According to r²SCAN, CoNiO6Ti2 in R3 (+1.2% strain applied along the [0001] axis) (remark: not the ground state) has a largest local spin magnetic moment μ_spin of 2.521 Bohr magnetons, an E_strain of 0.974 meV atom⁻¹ and a uniaxial stress (tension positive) of 2.596 GPa.

According to rev-vdW-DF2, MnPS3 in C2/m (-1.5% biaxial strain in the (001) plane) has a largest local spin magnetic moment μ_spin of 4.128 Bohr magnetons, an E_strain of 4.024 meV atom⁻¹ and a half-trace of the in-plane stress tensor (compression negative) of -2.092 GPa. As measured, unstrained MnPS3 (monoclinic layered, antiferromagnetic, C2/m) has an ordered moment of 4.43 μB (for Mn, neutron powder diffraction).

At the GGA-PBEsol level, orthorhombic perovskite FeO3Ti ((100) in-plane biaxial strain of -1%) (remark: not the ground state) shows a largest local spin magnetic moment μ_spin of 3.582 Bohr magnetons, an E_strain of 1.817 meV atom⁻¹ and a half-trace of the in-plane stress tensor (compression negative) of -2.637 GPa. As measured, unstrained FeO3Ti (R-3) has an ordered moment of 4 μB (for Fe, approximate, neutron diffraction).

At the LDA level, molysite (ferric chloride) shows a largest local spin magnetic moment μ_spin of 3.615 Bohr magnetons. In the lab, it shows an ordered moment of 4.3 μB (for Fe, 4.2 K).

According to GGA-PBE, a sheet of VCrCl6 (+0.75% biaxial strain in its plane) has a largest local spin magnetic moment μ_spin of 2.662 Bohr magnetons.

At the GGA-PBEsol level, BaMnSb2 in I4/mmm shows a largest local spin magnetic moment μ_spin of 3.610 Bohr magnetons. In the lab, it shows an ordered moment of 3.95 μB (for Mn, at 4 K, by neutron diffraction, on a single crystal).

According to r²SCAN+rVV10, Co2O8TiW in Amm2 (remark: not the ground state) has a largest local spin magnetic moment μ_spin of 2.818 Bohr magnetons.

At the PBEsol+U level, spinel nickel germanate (ferromagnetically ordered) shows a largest local spin magnetic moment μ_spin of 1.681 Bohr magnetons. Measurements on Ni2GeO4 (cubic, Fd-3m) find an ordered moment of 2.2 μB (for Ni, 4.2 K).

According to GGA-PBEsol, Ni3TeO6 in R3 (-1% biaxial strain in the (0001) plane) has a largest local spin magnetic moment μ_spin of 1.451 Bohr magnetons, an E_strain of 2.071 meV atom⁻¹ and a half-trace of the in-plane stress tensor (compression negative) of -3.018 GPa. Experimentally, unstrained Ni3TeO6 (R3) has an ordered moment of 2.03 μB (for Ni, neutron powder diffraction).

According to LDA, AlCo4Fe2In in R-3m has a largest local spin magnetic moment μ_spin of 2.700 Bohr magnetons.

According to GGA-PBE, Li17Ni3Sn6 in P31m has a largest local spin magnetic moment μ_spin of 0.000 Bohr magnetons.

At the PBE+U level, EuInLi5 in Pnma shows a largest local spin magnetic moment μ_spin of 6.790 Bohr magnetons.

At the HSE06 level, CdCl2-type CoCl2 in R-3m (+1.6% uniaxial strain along [11-20]) shows a largest local spin magnetic moment μ_spin of 2.688 Bohr magnetons. In the lab, unstrained CoCl2 (rhombohedral, R-3m) shows an ordered moment of 3 μB (for Co, neutron diffraction).

At the GGA-PBE level, LaCrZn4 in P-62m shows a largest local spin magnetic moment μ_spin of 3.380 Bohr magnetons.

At the GGA-PBEsol level, La2O6RuSc in P4/mmm (remark: doubtful) shows a largest local spin magnetic moment μ_spin of 0.223 Bohr magnetons.

At the GGA-PBE level, CoMgO2 in Cm shows a largest local spin magnetic moment μ_spin of 2.365 Bohr magnetons.